DFT results

1. Mn4IrSi7 (I-4m2): DFT-PBE mean atomic volume 12.5 Å^3/atom
2. tetragonal MoCu (#123): DFT-PBE average DOS within approximately ±0.2 eV of the Fermi level 0.711 states/eV per atom, average v_F 5.536 10⁵ m/s
3. rhombohedral ZnHgSe₂ (#160), +2.4% (112̄0) biaxial strain: Stillinger-Weber (force field) E_strain 8.561 meV/atom, mean biaxial stress (tension positive) 2.245 GPa
4. hexagonal SiC (silicon carbide) (#187), under uniaxial strain of +1% in the [11̄00] direction: GFN1-xTB (tight binding) min. optical phonon freq. at Γ (imag. as negative) 10.04 1/cm
5. Cd3SnS2Se2 (P3m1): DFT-PBE E_form -0.52 eV atom⁻¹
6. monoclinic lanthanum tantalate (#14), under uniaxial strain of -0.5% in the [010] direction: DFT (r2SCAN) lattice parameter a 7.687 Å, unit-cell parameter b 5.548 Å, unit-cell parameter c 7.830 Å, density 7.783 g/cm^3, mean nearest-neighbour (NN) spacing 2.031 Å, shortest bond length from O to its first coordination sphere 1.922 Å [measured: LaTaO4 (monoclinic P21/c): a = 7.63, b = 5.579, c = 7.822 Å (ceramic, 303 K, powder diffraction, on the paper's own axes)]
7. MgZnCl4 (C2/m), +1.6% biaxial strain in the (100) plane, other dimensions held: PBE+D3(BJ) electron band mass 0.47 m_0
8. tetragonal MgNaAs (#129), under uniaxial strain of +0.75% in the [001] direction: PET-MAD-S 1.6 (machine-learned potential) mean atomic volume 22.8 Å^3/atom [measured: unstrained MgNaAs (P4/nmm): volume 23.26 Å³/atom (diffraction)]
9. tetragonal Cs₂Ge₂Cl₃I₃ (#115): DFT-PBE min. optical phonon freq. at Γ (imag. as negative) -181.0 1/cm
10. MgZn5O6 (Cm): SevenNet-0 (machine-learned potential) compression modulus 131 GPa
11. TiWO5 (I4mm): vdW-DF computed bandgap energy 0.74 eV
12. cubic Pb₃Sn (#225), in the unit cell of ZnPb₃: LAK (remark: doubtful) average v_F 11.01 10⁵ m/s
13. cubic Ni₆FeMn (#225): MEAM (force field) compression modulus 178 GPa
14. tetragonal CoCuNb₂ (#123): vdW-DF-cx total magnetic moment per atom 0.00 μ_B/atom
15. rhombohedral Ga₂TeSe (#160), -2.25% (0001) biaxial strain, out-of-plane dimension fixed: MACE-MPA-0+D3(BJ) (machine-learned potential) E_strain 8.403 meV/atom, mean biaxial stress (tension positive) -2.321 GPa
16. cubic WTl₂Cl₆ (#225): DFT-PBE ν_H 0.326, longitudinal sound speed in the polycrystalline material 1.958 km/s, S-wave velocity of the polycrystalline material 0.994 km/s, elastic-constant Debye temperature T_D 108.8 K